Simulation summary

According to HSE, Nb5W3 (R32) has a calculated band gap E$_{g}$ of 0.00 eV.
At the HISS level, orthorhombic AlGaVTi (#47) shows a calculated band gap E$_{g}$ of 0.00 eV.
According to r²SCAN, orthorhombic barium disulfide (#71) (+3.6% (010) biaxial strain, out-of-plane dimension fixed) has a calculated band gap E$_{g}$ of 1.34 eV. In the lab, BaS2 (C2/c) shows a band gap of 2.72 eV (nanostructure, diffuse reflectance).
According to HSE12s, monoclinic Nb$_{7}$Ta$_{2}$ (#12) (+2% (100) biaxial strain, out-of-plane dimension fixed) has a calculated band gap E$_{g}$ of 0.00 eV.
At the HSE level, cubic LuNa$_{3}$O$_{3}$ (#221) shows a calculated band gap E$_{g}$ of 3.13 eV.
According to vdW-DF3-opt2, rhombohedral silver iodate (#160) has a calculated band gap E$_{g}$ of 1.39 eV. Measurements on AgIO3 (Pca21) find a band gap of 3.4 eV (approximate value).
At the GFN1-xTB (tight binding) level, 8H-SiC (P63mc) (+1.5% uniaxial strain along [0001]) shows a calculated band gap E$_{g}$ of 2.12 eV. Experiment gives unstrained SiC (8-layer polytype, P63mc) a band gap of 2.8 eV (optical).
According to HSE, trigonal CuScS$_{2}$ (#156) has a calculated band gap E$_{g}$ of 2.00 eV. Experimentally, it has a band gap of 2.05 eV (powder, diffuse reflection spectroscopy).
According to HSE, rhombohedral Ta$_{2}$BaAs$_{2}$O$_{11}$ (#166) has a calculated band gap E$_{g}$ of 4.44 eV.
At the SG4 level, rhombohedral CsNaSn2Cl6 (R3) shows a calculated band gap E$_{g}$ of 3.06 eV.
According to r²SCAN, monoclinic Sn$_{2}$BaO$_{3}$ (#15) (sheared by +0.75% between the [001] and [010] axes) has a calculated band gap E$_{g}$ of 1.36 eV.
According to GGA-PBEsol, tetragonal Mg$_{2}$Cs$_{2}$PAs (#99) has a calculated band gap E$_{g}$ of 1.19 eV.
At the HSE level, half-Heusler MgLiAs shows a calculated band gap E$_{g}$ of 1.96 eV.
At the HSE level, Sr2CN2F2 (P-3m1) (-1% uniaxial strain along [1-100]) shows a calculated band gap E$_{g}$ of 4.99 eV.
According to HSE, hexagonal Al$_{2}$CuAgO$_{4}$ (#187) (-3.6% (0001) biaxial strain, out-of-plane dimension fixed) has a calculated band gap E$_{g}$ of 2.58 eV.
At the HSE level, orthorhombic bismuth(III) oxide (#43) shows a calculated band gap E$_{g}$ of 2.50 eV. In the lab, Bi2O3 (phase not stated) shows a band gap of 2.8 eV (n-type).